* TiNbSe2Te2 (space group P3m1, #156): HISS density of states within about 0.2 eV of the Fermi level 0.429 states/eV per atom
* W2VS3Se3 (space group Cm, #8): r2SCAN density of states within about 0.2 eV of the Fermi level 0.368 states/eV per atom
* LiYbCd (space group P-6m2, #187): r2SCAN volume 25.0 Å³/atom
* W2ReTe4Se2 (space group P3m1, #156): HSE06 (remark: doubtful) spin polarisation near the Fermi level 31.27 %, largest spin moment on one atom 0.455 μB
* Ca4Sn2S3O5 (space group Pm, #6), +0.5% biaxial strain in the (001) plane: LAK computed smallest direct gap 1.503 eV
* Fe3Co4Ni5 (space group Pmm2), +0.5% biaxial strain in the (001) plane: PBEsol lattice constant a 3.502 Å, lattice constant b 3.503 Å, lattice constant c 10.37 Å, density 9.093 g/cm³, mean distance to the nearest neighbour 2.449 Å, shortest distance from Fe to its first shell of neighbours 2.441 Å
* Ba2MgCdAs4 (space group I-4m2): LAK (remark: doubtful: it includes the strain energy of another functional's geometry) energy of formation -0.77 eV/atom
* Ca3Hg2AsP3 (space group Cm, #8): r2SCAN volume 22.7 Å³/atom
* MgHF (space group Pmn21): HSE06 lattice constant a 3.025 Å, lattice constant b 4.585 Å, lattice constant c 4.577 Å, density 2.318 g/cm³, mean distance to the nearest neighbour 1.963 Å
* Hf4Fe3Co (space group P4/mmm): TASK density of states within about 0.2 eV of the Fermi level 0.660 states/eV per atom, spin polarisation near the Fermi level -31.61 %, largest spin moment on one atom 2.075 μB
* Tl2LiAlH6 (space group Fm-3m, #225): TASK computed band gap 2.53 eV
* C2Cl4N3P (space group Cmcm): r2SCAN (remark: doubtful) mean electron mass 4.37 m_e
* AlB2-type TiB2, +3.6% uniaxial strain along [11-20]: r2SCAN mean transverse strain -0.437 %
* LiTiIrSi (space group F-43m, #216): HSE06 lattice constant a 5.931 Å, density 8.761 g/cm³, mean distance to the nearest neighbour 2.568 Å
* MgFeF6 (space group R-3): BLYP spin polarisation near the Fermi level -13.67 %, largest spin moment on one atom 2.568 μB
* HfNbTe4 (space group P-3m1, #164): rVV10 volume 29.5 Å³/atom
* Ni6AgAuZn4 (space group I4/mmm, #139): PET-OMat-S (machine-learned potential) energy of formation -0.12 eV/atom
* pyrochlore Y2Zr2O7, +3.6% uniaxial strain along [001], other dimensions held: PBEsol energy relative to the unstrained cell 15.42 meV/atom, uniaxial stress, positive in tension 10.60 GPa
* C4H5BrClN3 (space group P-1, #2), at 0.5 GPa: PBEsol+D3(BJ) (remark: doubtful) mean electron mass 4.97 m_e
* Sc4IrNi2Zn (space group R-3m, #166): MACE-MPA-0 (machine-learned potential) lowest optical phonon at the zone centre (negative if imaginary) 82.15 cm⁻¹
* LuSeCl (space group Pmmn, #59): r2SCAN+D3(BJ) computed smallest direct gap 2.635 eV
* TaPt2Ni (space group Pmmn, #59): HSE06 computed band gap 0.00 eV
* C4H12F4O2S2Sn2 (space group P-1, #2), at 3 GPa: r2SCAN+D3(BJ) volume 9.9 Å³/atom; vs lab value: C4H12F4O2S2Sn2 (P-1) at ambient pressure: volume 11.90 Å³/atom (100 K, diffraction)
* ScInTe3 (space group Cmc21): HSE06+D3 computed smallest direct gap 1.345 eV